{"formula": "orthorhombic Nb₂N₃(101) surface", "sg": "#62", "xc": "LDA", "surface formation energy [J/m2]": 2.0}
{"formula": "chalcopyrite BeSiN2", "sg": "I-42d", "xc": "r²SCAN", "shear elastic modulus [GPa]": 187, "Young's modulus [GPa]": 445}
{"formula": "orthorhombic K₃HgInS₄", "sg": "#19", "xc": "r²SCAN", "bulk modulus B_0 [GPa]": 20}
{"formula": "monoclinic La₂UO₆", "sg": "#9", "xc": "r²SCAN", "volume per atom [Å^3/atom]": 16}
{"formula": "tetragonal NaYIr₄Si₄", "sg": "#123", "xc": "r²SCAN", "mass density [g/cm³]": 10.05, "energy relative to competing phases [meV per atom]": 13, "E_coh [eV/atom]": 6.15, "density of states at the Fermi level [per eV per atom]": 0.29}
{"formula": "monoclinic ZrTe₂O₈", "sg": "#3", "xc": "r²SCAN", "shear elastic modulus [GPa]": 59, "Young's modulus [GPa]": 149}
{"formula": "orthorhombic Y2TiO5", "sg": "Pnma", "xc": "r²SCAN", "mean specific surface energy of the Wulff polyhedron [J/m2]": 1.06, "fraction of the Wulff shape covered by the predominant {hkl} family [%]": 52, "flatness of the Wulff polyhedron": 1.25, "degree of elongation of the equilibrium particle shape": 1.11, "sphericity of the Wulff shape": 0.86, "energy of formation of a 5 nm nanocrystal [eV/atom]": -3.619}
{"formula": "orthorhombic Li₂BeGeSe₄", "sg": "#31", "xc": "r²SCAN+rVV10", "formation enthalpy [eV/atom]": -0.9}
{"formula": "NaLiTlMgSbSe4", "sg": "R3m", "case": "(01-12) surface", "xc": "r²SCAN", "surface formation energy [J/m2]": 0.3}
{"formula": "orthorhombic Cs₂PdTe₂", "sg": "#71", "xc": "r²SCAN", "r2SCAN high-frequency relative permittivity": 6.57}
{"formula": "orthorhombic Hf₂MnIr", "sg": "#38", "xc": "r²SCAN", "mass density [g/cm³]": 14.01, "energy relative to competing phases [meV per atom]": 148, "E_coh [eV/atom]": 6.26, "density of states at the Fermi level [per eV per atom]": 0.80}
{"formula": "tetragonal Rb₈Hg₄InVSi₂Te₁₆", "sg": "#111", "xc": "r²SCAN+rVV10", "mass density [g/cm³]": 5.59, "energy relative to competing phases [meV per atom]": 40, "E_coh [eV/atom]": 2.77}
{"formula": "monoclinic Re₂O₇", "sg": "#14", "xc": "r²SCAN", "volume per atom [Å^3/atom]": 15, "observed": "Re2O7 (P212121): volume = 14.38 Å³/atom (diffraction)"}
{"formula": "CaRe2O8", "sg": "I-4", "case": "(123) surface", "xc": "r²SCAN", "remark": "perhaps lowered by a distortion", "surface formation energy [J/m2]": 0.2}
{"formula": "tetragonal Ag₂CuSbS₄", "sg": "#121", "xc": "r²SCAN", "shear elastic modulus [GPa]": 18, "Young's modulus [GPa]": 48}
{"formula": "orthorhombic MgGe₂O₅", "sg": "#63", "xc": "HSE06", "calculated band gap [eV]": 4.4}
{"formula": "orthorhombic CsNa₂As(101) surface", "sg": "#59", "xc": "r²SCAN+rVV10", "surface formation energy [J/m2]": 0.3}
{"formula": "Zn2Pd2W3MoS16", "sg": "Cmm2", "case": "gap: G0W0, wavelength: 589, thickness: 500", "xc": "r²SCAN+rVV10 with independent particles and G0W0's gap, where absorption reaches 1 per μm", "remark": "by direct transitions alone, 0.53 eV above the indirect gap", "absorption onset (α = 1 μm⁻¹) [eV]": 2.78}
{"formula": "hexagonal Ta₂Co₃Si", "sg": "#194", "xc": "r²SCAN", "remark": "the magnetic order is undecided", "maximum local magnetic moment [μB]": 0.08, "saturation magnetic polarisation J_s [T]": 0.06, "absolute spin polarisation at the Fermi level [%]": 12, "energy gain of the FM state over the most stable alternative spin configuration [meV per magnetic atom]": 0.0}
{"formula": "rhombohedral Bi₂Se₃", "xc": "HSE06", "calculated lowest direct bandgap [eV]": 0.82, "observed": "band gap = 0.27 eV (tetradymite, 298 K)"}
{"formula": "monoclinic Al₂GeO₅", "sg": "#15", "xc": "HSEsol", "net spin moment [μ_B/atom]": 0.0}
{"formula": "trigonal Mo₂SeS₃", "sg": "#156", "xc": "HSE06+D3", "volume per atom [Å^3/atom]": 17}
{"formula": "trigonal BaLuHO₂", "sg": "#154", "xc": "r²SCAN", "r2SCAN high-frequency relative permittivity": 4.13}
{"formula": "hexagonal LaNb₃O₉", "sg": "#176", "xc": "HSE06", "calculated band gap [eV]": 5.1, "observed": "LaNb3O9 (perovskite): band gap = 3.22 eV"}
{"formula": "MnAl35ON35", "sg": "P3m1", "xc": "r²SCAN", "remark": "the magnetic order is undecided", "maximum local magnetic moment [μB]": 3.80, "saturation magnetic polarisation J_s [T]": 0.08, "energy gain of the FM state over the most stable alternative spin configuration [meV per magnetic atom]": -1}
{"formula": "MgMo9Zn7Al18Ge", "sg": "P1", "case": "(100) surface", "xc": "r²SCAN", "ΔE_OH* (r2SCAN) [eV]": -1.45, "ΔE_N₂* (r2SCAN) [eV]": -1.18, "adsorption energy of OH relative to that of N₂ at the r²SCAN level [eV]": -0.26}
{"formula": "tetragonal Co₂Ni₃P₃", "sg": "#119", "xc": "r²SCAN", "shear elastic modulus [GPa]": 71, "Young's modulus [GPa]": 187}
{"formula": "tetragonal Cs₅HI₄(121) surface", "sg": "#83", "case": "against: Si", "xc": "band alignment in G0W0 (on r²SCAN's bands)", "remark": "about 0.6 eV more on a face of like energy; the crystal distorts in a learned potential", "G₀W₀ quasiparticle conduction-band discontinuity at the lowest-energy face with respect to Si [eV]": 4.45}
{"formula": "TiSb2O6(OH)2", "sg": "C2/m", "xc": "r²SCAN+rVV10", "volume per atom [Å^3/atom]": 10}
{"formula": "monoclinic Li₂Hf₆Os₅Cu₂Sb₆(112̄) surface", "sg": "#5", "xc": "r²SCAN", "remark": "may be polar", "surface formation energy [J/m2]": 1.5}
{"formula": "KHf8B18", "sg": "P6/mmm", "xc": "r²SCAN", "bulk modulus B_0 [GPa]": 211}
{"formula": "Ni13Pd2", "sg": "P-1", "case": "(1-11) surface", "xc": "r²SCAN", "surface formation energy [J/m2]": 2.0}